When CdSe [R3m] is calculated with DFT-PBEsol, the C13 is 37.59 GPa, the C33 is 82.86 GPa, the C44 is 12.87 GPa, the Poisson's ratio (Voigt–Reuss–Hill average) is 0.369, the longitudinal acoustic velocity (polycrystalline average) is 3.586 km s⁻¹ and the polycrystalline shear wave velocity is 1.636 km s⁻¹. Measurements on CdSe (P63mc) find a Poisson's ratio of 0.37, a longitudinal speed of sound of 3.68 km/s (polycrystal, 295 K, ultrasonic pulse-echo) and a transverse speed of sound of 1.54 km/s (300 K).
When Ti4CrMoCo2 [P4/mmm, #123] is calculated with DFT-PBEsol, the C13 is 121.4 GPa, the C33 is 306.4 GPa, the C44 is 63.98 GPa, the maximum spin magnetic moment on a single atom is 0.256 μB, the Poisson's ratio (Voigt–Reuss–Hill average) is 0.344 and the longitudinal acoustic velocity (polycrystalline average) is 6.208 km s⁻¹.